Computed values

- cubic ordered LiZnAs₀.₇₅P₀.₂₅ [P4̄3m], Zn-site Ga, x_Ga = 6.25%: PBE unit-cell edge length a 5.936 Å, average nearest-neighbor distance at the 4-coordinate dopant site 2.632 Å, ΔV_atom/V_atom 1.052 %
- trigonal ordered Zr₀.₅Hf₁.₅AlN [P3m1], Al-site Ga (next to 6 Al and 6 Hf), x_Ga = 12.5%: PBEsol unit-cell edge length a 3.179 Å, length of lattice vector c 14.18 Å, average nearest-neighbor distance at the 12-coordinate dopant site 3.045 Å, ΔV_atom/V_atom -0.211 %
- rhombohedral YNaAsBr [R3m]: LDA unit-cell edge length a 4.123 Å, length of lattice vector c 20.62 Å, density 4.378 g/cm^3, mean distance to the closest neighbouring atom 2.841 Å, shortest interatomic contact 2.721 Å
- RuCo3GeSi3 [R3], Pd substituting for Ru, 1 in 4: PBE unit-cell edge length a 6.430 Å, length of lattice vector c 8.018 Å, average nearest-neighbor distance at the 13-coordinate dopant site 2.650 Å, ΔV_atom/V_atom 0.203 %
- γ-CuI [F-43m]: PBE unit-cell edge length a 6.079 Å [lab value: a = 6.053 Å (zinc blende (gamma), single crystal, X-ray diffraction)]
- trigonal WSSe [P3m1], Se-site As (site 2 of 4), site fraction 1/12: PBE+D3(BJ) unit-cell edge length a 3.219 Å, length of lattice vector c 24.76 Å, average nearest-neighbor distance at the 3-coordinate dopant site 2.544 Å, ΔV_atom/V_atom -0.445 %
- Mo [Im-3m], Ta substituting for Mo, 1 in 32: PBE unit-cell edge length a 3.166 Å, average nearest-neighbor distance at the 8-coordinate dopant site 2.764 Å, ΔV_atom/V_atom 0.416 %
- rhombohedral Ir₃WO₈ [R3̄], O-site N (next to 3 Ir), x_N = 6.25%: PBEsol unit-cell edge length a 6.968 Å, length of lattice vector c 8.416 Å, average nearest-neighbor distance at the 3-coordinate dopant site 1.904 Å, ΔV_atom/V_atom 0.125 %
- cubic SnAgLi₂ [F4̄3m]: r2SCAN unit-cell edge length a 6.534 Å [lab value: a = 6.552 Å (diffraction)]
- HfWC [P3m1]: PBEsol unit-cell edge length a 3.093 Å, length of lattice vector c 4.988 Å, density 15.04 g/cm^3, mean distance to the closest neighbouring atom 2.172 Å, shortest interatomic contact 2.141 Å
- D022 TiAl3 [I4/mmm], Zr substituting for Ti, 1 in 9: r2SCAN unit-cell edge length a 3.837 Å, length of lattice vector c 8.602 Å, average nearest-neighbor distance at the 12-coordinate dopant site 2.862 Å, ΔV_atom/V_atom 1.318 %
- rhombohedral PdNi [R3̄m]: LDA unit-cell edge length a 2.631 Å, length of lattice vector c 12.37 Å, density 11.09 g/cm^3, mean distance to the closest neighbouring atom 2.561 Å, shortest interatomic contact 2.561 Å
- cubic Ag₇Li [Fm3̄m], Ag-site Cu (next to 12 Ag), site fraction 1/28: LDA unit-cell edge length a 7.928 Å, average nearest-neighbor distance at the 12-coordinate dopant site 2.765 Å, ΔV_atom/V_atom -1.118 %
- Sb₂Se₂Te, Te-site Br in a sheet, site fraction 1/7: PBE unit-cell edge length a 4.175 Å, vertical distance between the top and bottom atoms 7.268 Å, average nearest-neighbor distance at the 6-coordinate dopant site 3.279 Å, change in the in-plane area per atom 1.127 %
- trigonal GeBi₂Sb₂Te₇ [P3m1], Bi-site Zr (site 2 of 2), site fraction 1/6: rev-vdW-DF2 unit-cell edge length a 4.362 Å, length of lattice vector c 23.48 Å, average nearest-neighbor distance at the 6-coordinate dopant site 2.954 Å, ΔV_atom/V_atom -0.248 %
- cubic ordered Zr₀.₂₅Ti₀.₇₅N [Pm3̄m]: r2SCAN unit-cell edge length a 4.350 Å
- monoclinic ordered Ba₀.₅Sr₀.₅Si₂ [P2/m], Ba-site K, site fraction 1/4: PBEsol unit-cell edge length a 5.203 Å, lattice constant b 3.988 Å, length of lattice vector c 6.889 Å, average nearest-neighbor distance at the 6-coordinate dopant site 3.231 Å, ΔV_atom/V_atom 0.034 %
- rhombohedral ordered Sc₀.₇₅In₀.₂₅N [R3̄m], N-site S (next to 3 In and 3 Sc), site fraction 1/16: PBEsol unit-cell edge length a 3.227 Å, length of lattice vector c 31.53 Å, average nearest-neighbor distance at the 6-coordinate dopant site 2.447 Å, ΔV_atom/V_atom 3.182 %
- SnSi7C8 [F-43m], As substituting for C (next to 4 Si), 3.12% As: r2SCAN unit-cell edge length a 8.956 Å, average nearest-neighbor distance at the 4-coordinate dopant site 2.251 Å, ΔV_atom/V_atom 2.153 %
- Sn3GeO8 [P2], In substituting for Sn (site 1 of 3), 1 in 6: PBEsol unit-cell edge length a 4.655 Å, lattice constant b 5.687 Å, length of lattice vector c 5.181 Å, average nearest-neighbor distance at the 6-coordinate dopant site 2.153 Å, ΔV_atom/V_atom 1.497 %
- monoclinic ordered Hf₀.₅Ti₀.₅O₂ [C2/m]: PBEsol (remark: doubtful) unit-cell edge length a 10.76 Å, length of lattice vector c 7.727 Å
- SrAuAs [Cmcm], Sn substituting for As, under +3% of biaxial strain in the (10-10) plane (on the ordered crystal's own axes), 1 in 8: PBE unit-cell edge length a 4.660 Å, lattice constant b 7.730 Å, length of lattice vector c 8.864 Å, average nearest-neighbor distance at the 3-coordinate dopant site 2.703 Å, ΔV_atom/V_atom 0.312 %
- FeTe [Cmme], In substituting for Fe, under -2.4% of biaxial strain in the (001) plane, 1 in 16: rev-vdW-DF2 unit-cell edge length a 5.061 Å, lattice constant b 5.235 Å, length of lattice vector c 6.518 Å, average nearest-neighbor distance at the 8-coordinate dopant site 2.702 Å, ΔV_atom/V_atom 1.659 %
- NaTl-type ZnLi: PBE unit-cell edge length a 6.168 Å, density 4.093 g/cm^3, mean distance to the closest neighbouring atom 2.671 Å, shortest interatomic contact 2.671 Å [lab value: a = 6.221 Å]
- tetragonal Al₅CuMoW [P4/mmm]: PBE unit-cell edge length a 3.786 Å, length of lattice vector c 8.244 Å
- rhombohedral SnCdO₃ [R32], Sn-site In, site fraction 1/6: PBE unit-cell edge length a 5.627 Å, length of lattice vector c 14.65 Å, average nearest-neighbor distance at the 6-coordinate dopant site 2.216 Å, ΔV_atom/V_atom 0.427 %
- orthorhombic ordered Cd₀.₂Hg₀.₈S [Imm2], S-site As (next to 2 Cd and 2 Hg), x_As = 20%: r2SCAN unit-cell edge length a 4.100 Å, lattice constant b 21.11 Å, length of lattice vector c 6.096 Å, average nearest-neighbor distance at the 4-coordinate dopant site 2.599 Å, ΔV_atom/V_atom 1.384 %
- trigonal NiS [P3̄m1]: PBE unit-cell edge length a 3.451 Å, length of lattice vector c 5.190 Å
- InSb, Sb-site Te, site fraction 1/16: PBEsol unit-cell edge length a 6.546 Å, average nearest-neighbor distance at the 4-coordinate dopant site 2.935 Å, ΔV_atom/V_atom 1.131 %
- Cu2O [P42/nnm], N substituting for O, under +0.8% of biaxial strain in the (001) plane, 1 in 8: PBEsol unit-cell edge length a 4.283 Å, length of lattice vector c 4.124 Å, average nearest-neighbor distance at the 4-coordinate dopant site 1.794 Å, ΔV_atom/V_atom -0.431 %
- AlB2-type TaB₂: r2SCAN unit-cell edge length a 3.094 Å, length of lattice vector c 3.308 Å [lab value: a = 3.096, c = 3.224 Å (polycrystal, X-ray diffraction)]
- monoclinic ordered PtSi₀.₂₅Ge₀.₇₅ [Pm], Pt-site Ag (site 3 of 4), x_Ag = 12.5%: r2SCAN unit-cell edge length a 5.820 Å, lattice constant b 3.681 Å, length of lattice vector c 6.113 Å, average nearest-neighbor distance at the 10-coordinate dopant site 2.763 Å, ΔV_atom/V_atom 1.614 %